formula	space group	system	experiment	method	remark	result
ordered AlTe0.5Se0.5	#160	ultrathin sheet, 2L	-	hybrid DFT (HSE06)	-	ionization potential 5.80 eV
Hg6SeTe5	#156	-	-	DFT-PBEsol	-	cell parameter a 4.573 Å; c-axis lattice parameter 22.38 Å
Ba6SiGeO10	I-42m	-	-	HSE06@PBE	-	calculated largest gap near EF 4.707 eV; calculated HOMO-LUMO energy gap ΔEHL 4.707 eV
Y4Hf2TiSnO14	C2/m	-	-	DFT-PBEsol	-	atomic volume 12.5 Å3/atom
(10-10) Tl2Ba surface	#194	4.5 Å slab	-	DFT-PBEsol	-	vacuum work function 3.19 eV
GaS	R3m	sheet, 2 layers	GaS (P63/mmc): ionisation energy = 6.5 eV (ultraviolet photoemission in ultrahigh vacuum)	DFT (LDA)	-	ionization potential 6.12 eV
InSc3Y2N6	#8	-	-	PET-OMAD-S (machine-learned potential)	-	atomic volume 12.5 Å3/atom
ordered Li3Cd0.5Zn0.5	#166	-	-	LAK	-	density of electronic states g(E) within roughly 0.4 eV on either side of the Fermi level 0.384 states/eV per atom
(100) InBAlAs3 surface	#44	3.8 Å slab	-	DFT-PBEsol	-	electron affinity 3.93 eV
Ti2SrBaO6	#160	neutral vacant Sr site (Va_Sr), 40-atom simulation cell	-	DFT-PBEsol	-	mean radial displacement of the defect's first coordination shell (positive outward) 0.086 Å; largest displacement of a host atom 0.105 Å
Pb3Ge2Si	#156	-	-	PW91	-	formation enthalpy 0.31 eV atom⁻¹
ordered In0.5Ga0.5S	#160	ultrathin sheet, 2L	-	PBE+D3(BJ)	-	cleaving energy 0.30 J/m^2
Co4HfZrSi4	C2/m	(010) surface, 7.4 Å film	-	DFT (r2SCAN)	-	avg. NN distance rNN 2.317 Å; film thickness t from the outermost nuclear positions 5.879 Å; closest atom–atom distance 2.184 Å
Nb2Ta2AsP3	#5	substitutional Sn impurity at the As site (Sn_As), 1 in every 4 substituted	-	DFT-PBEsol	-	cell parameter a 4.764 Å; b lattice parameter 11.37 Å; c-axis lattice parameter 4.762 Å; average distance from the impurity site to the 6 nearest atoms 2.666 Å; relative change in volume per atom 1.374 %
(001) Au2Pd surface	#139	17.8 Å slab	-	DFT (r2SCAN)	doubtful: it includes the strain energy of another functional's geometry	surface energy per unit area 1.12 J/m^2
Sn3GeO8	R-3	-	-	DFT-PBE	-	calculated largest gap near EF 1.013 eV; calculated HOMO-LUMO energy gap ΔEHL 1.013 eV